Computed values

Formula	Space group	Case	observed	Method	Remark	Result
Y2ScAlO6	R-3, No. 148	+1.6% uniaxial strain along [0001]	-	DFT (LDA)	-	volume 11.0 Å³ per atom
Cs2PdF6	Fm-3m, No. 225	-	-	DFT (r2SCAN)	doubtful	hole mass (harmonic mean over directions) 6.122 m_e
Fe5InAl4	P4/mmm	-	-	DFT (PBEsol)	-	calculated band gap 0.00 eV
RhPt6Ag3	P3m1, No. 156	-	-	DFT (r2SCAN)	-	calculated band gap 0.00 eV
Cs2CaMn2Te4	C2/m, No. 12	-	-	PET-OMat-S (machine-learned potential)	-	energy of formation -0.87 eV per atom
C4Cl3CoO4Si	R3, No. 146	-	-	LDA+U	-	volume 16.6 Å³ per atom
keatite (SiO2)	P43212	-1.5% uniaxial strain along [110]	unstrained SiO2 (P42/mnm): optical gap 8.75 eV (single crystal, 290 K, optical absorption threshold)	hybrid DFT (HSE06)	-	calculated smallest direct gap 7.497 eV
B4As3N	P-43m, No. 215	-	-	DFT (r2SCAN)	-	shear modulus (Hill average) 156.7 GPa; Young's modulus (Hill average) 359.3 GPa; elastic constant C11 344.7 GPa; elastic constant C12 81.47 GPa; elastic constant C44 176.1 GPa
FeCu12In3	P4/mmm, No. 123	+1.5% uniaxial strain along [100]	-	DFT (PBEsol)	-	volume 13.1 Å³ per atom
TeAsBr	C2/m, No. 12	-	-	RPA@r2SCAN	-	energy of formation -0.27 eV per atom
In3GaN3Sb	P3m1, No. 156	+1.5% uniaxial strain along [0001]	-	hybrid DFT (HSE06)	-	density of states within about 0.2 eV of the Fermi level 0.139 states/eV per atom
C16H22Se8	P-1	-	-	rVV10	-	density 2.369 g/cm³; mean distance to the nearest neighbour 1.276 Å; lattice constant a 7.811 Å; lattice constant b 8.319 Å; lattice constant c 10.18 Å; mean distance from the Se site to its first shell of neighbours 1.907 Å
PbHgSe2	Pmc21, No. 26	-	-	DFT (PBEsol)	-	calculated band gap 0.65 eV
FePt4Ni2Pd	Pm	-	-	EAM (force field)	-	bulk modulus 228 GPa
Hg7S2Te5	R3m	at 2 GPa	-	hybrid DFT (HSE06)	-	calculated band gap 0.00 eV
Li2MnCl4	I-42m, No. 121	-	-	DFT (LDA)	-	volume 21.2 Å³ per atom
Li3CeSb2	P-3m1	+1.2% shear strain between [11-20] and [1-100]	-	B1WC	-	net moment 0.17 μB per atom
fluorine (F)	R-3m, No. 166	at 4 GPa	-	rVV10	doubtful: two programs disagree under rVV10	volume 11.4 Å³ per atom
SrCa2N2	P-3m1	-	-	DFT (LDA)	doubtful: it includes the strain energy of another functional's geometry	energy of formation -0.99 eV per atom
RhPtNiGa	F-43m, No. 216	+1.5% biaxial strain in the (110) plane	-	DFT (r2SCAN)	-	volume 13.6 Å³ per atom
Ru4CoIr7	C2	-	-	HSEsol	doubtful: a missing or small moment may come from starting with too little spin, or none	density of states within about 0.4 eV of the Fermi level 0.702 states/eV per atom
PbBeZn2S4	P3m1, No. 156	-	-	DFT (PBEsol)	-	energy of formation -0.67 eV per atom
Sr2Cu3O5	Cmmm, No. 65	+2% biaxial strain in the (010) plane, other dimensions held	-	hybrid DFT (HSE06)	-	calculated band gap 0.00 eV
C17H15NS4	P1	-	-	HSE06+D3(BJ)	-	calculated band gap 1.67 eV
Y3ZrAs4	Cmmm, No. 65	-	-	DFT (r2SCAN)	-	lowest optical phonon at the zone centre (negative if imaginary) 99.58 cm⁻¹
BAl3P2As2	Cmm2, No. 35	-	-	DFT (PBEsol)	-	longitudinal speed of sound in a polycrystal 7.011 km/s; transverse speed of sound in a polycrystal 4.006 km/s; elastic Debye temperature 495.4 K
Mg2CdHg2Te5	C2221, No. 20	-	-	hybrid DFT (HSE06)	-	energy of formation -0.64 eV per atom
Cs2AgCuBr6	I4/mmm, No. 139	+3% biaxial strain in the (001) plane, other dimensions held	-	hybrid DFT (HSE06)	doubtful	calculated smallest direct gap 0.643 eV
MgZn4STe4	I-4m2	-	-	hybrid DFT (HSE06)	-	volume 27.8 Å³ per atom
CaRuFeP2	I-4m2, No. 119	on the lattice of SrRuFeP2	-	DFT (r2SCAN)	-	density of states within about 0.2 eV of the Fermi level 0.463 states/eV per atom
CClN	I4mm, No. 107	-	-	r2SCAN+D3(BJ)	doubtful	hole mass (harmonic mean over directions) 1.678 m_e
delafossite LaCuO2	R-3m, No. 166	+1.6% biaxial strain in the (10-10) plane	-	r2SCAN+D4	-	calculated smallest direct gap 2.804 eV